{"formula": "MgZn₆Se₅Te₂", "sg": "R3m", "case": "ε_biax = +1.6% in the (0001) plane, all other strains zero", "xc": "DFT-HSE06", "computed Eg (direct) [eV]": 1.269}
{"formula": "dicesium uranyl tetrachloride", "sg": "C2/m", "xc": "M05", "computed Eg (direct) [eV]": 5.013}
{"formula": "ZnHgSSe", "sg": "P3m1", "xc": "GW (G0W0@HSE06)", "computed Eg (direct) [eV]": 1.504}
{"formula": "cubic perovskite LAO", "case": "ε_biax = +2% in the (001) plane, all other strains zero", "experiment": "unstrained LaAlO3 (R-3c): band gap = 5.6 eV (single crystal, optical measurement)", "xc": "GW (G0W0@PBE)", "computed Eg (direct) [eV]": 4.749}
{"formula": "octachloronaphthalene", "sg": "P2₁/c", "xc": "DD-r2SCANH", "computed Eg (direct) [eV]": 4.177}
{"formula": "rhombohedral cadmium metastannate", "experiment": "band gap = 3.07 eV (ilmenite)", "xc": "DFT-HSE06", "computed Eg (direct) [eV]": 2.908}
{"formula": "C₅H₆N₂O₅", "sg": "P-1", "xc": "evGW0@r2SCAN", "computed Eg (direct) [eV]": 5.660}
{"formula": "CdBe₂HgS₄", "sg": "I-42m", "xc": "DFT-r2SCAN", "computed Eg (direct) [eV]": 2.036}